ordered MnS0.25Se0.5Te0.25 in Pmm2 (under an applied pressure of 2 GPa) was studied in LDA, where its calculated bandgap equals 0.0 eV. Hf3TaC2N2 in R-3m was studied in BEEF-vdW (remark: doubtful: it includes the strain energy of another functional's geometry), where its E_f equals -1.3 eV atom⁻¹. Within HSE06, Ag7Tl in Fm-3m is found to have an average volume per atom of 19 A^3/atom. ordered Mg0.25Hg0.75Se0.75Te0.25 in Pmm2 was studied in r2SCAN, where its calculated bandgap equals 0.0 eV. CSe2 in P4_2/mnm (under an applied pressure of 4.5 GPa) was studied in GLLB-SC, where its calculated bandgap equals 1.7 eV. Within SevenNet-0 (machine-learned potential), Mn2IrCo2CuAl2 in P-4m2 (P-4m2 order with 100% unlike pairs) is found to have an average volume per atom of 13 A^3/atom. BaPd2Cd in Pmmn was studied in PBEsol, where its bulk modulus equals 44 GPa. Within r²SCAN+D3(BJ), Sc3SnN2 in P6_3/mmc is found to have an E_f of -1.8 eV atom⁻¹. BaVAs2O8 in C2/m (at 10 GPa) was studied in r2SCAN, where its magnetic moment equals 0.1 μB per atom. Within PBE, Cr3Co3C in Fd-3m is found to have an E_f of 0.1 eV atom⁻¹. rocksalt BaO (strained +4.5% in shear between [001] and [110]) was studied in AM05 (remark: doubtful), where its electron band mass equals 0.48 m_0. Experimentally, unstrained BaO (phase not stated) has an electron mass of 0.59 m_e (600 K, Hall mobility). Au2Pt7 in P-31m (in the unit cell of Ru2Pt7) was studied in r²SCAN+rVV10, where its N(E) within ~0.2 eV of E_F equals 1.160 states/eV per atom. BaSnO3 in R-3 was studied in PET-OMat-S (machine-learned potential), where its average volume per atom equals 17 A^3/atom. In the lab, BaSnO3 (Pm-3m) shows a volume of 13.87 Å³/atom (diffraction). Ge3Si4C3 in R3m (under an applied pressure of 1.5 GPa) was studied in r2SCAN, where its ΔV/V equals -1.294 %. MnBSi in P2_1/m was studied in PBEsol, where its N(E) within ~0.2 eV of E_F equals 0.178 states/eV per atom. HfNbCrN3 in C2 was studied in r2SCAN, where its N(E) within ~0.4 eV of E_F equals 0.406 states/eV per atom, its spin polarisation in the vicinity of the Fermi level equals 21.14 % and its maximum spin magnetic moment on a single atom equals 2.660 Bohr magnetons. NaLaTi2O6 in P4/mmm (+1.6% axial strain in the [110] direction) was studied in r2SCAN, where its average volume per atom equals 12 A^3/atom. Within PBEsol+U, Cs2RbMnO4 in Imm2 (parallel spin alignment) is found to have an average volume per atom of 22 A^3/atom. Rb2CuAgHfTe4 in C222 (under an applied pressure of 1 GPa) was studied in HSE06, where its calculated lowest direct bandgap equals 2.400 eV. K2Na2CuPdS4 in Cm was studied in r2SCAN, where its average volume per atom equals 22 A^3/atom. Within HSE06+D3, ordered In0.875Ga0.125Te0.375Se0.625 in P3m1 (+1.5% (0001) biaxial strain) is found to have an out-of-plane strain normal to (0001) of -1.004 %. antiperovskite Lu3AlC was studied in PBEsol, where its E_f equals -0.5 eV atom⁻¹. Pr2O2S in P-3m1 was studied in MGGAC, where its magnetic moment equals 0.8 μB per atom. In4Al2N3Sb3 in P3m1 (under an applied pressure of 0.5 GPa) was studied in LDA, where its N(E) within ~0.4 eV of E_F equals 0.360 states/eV per atom.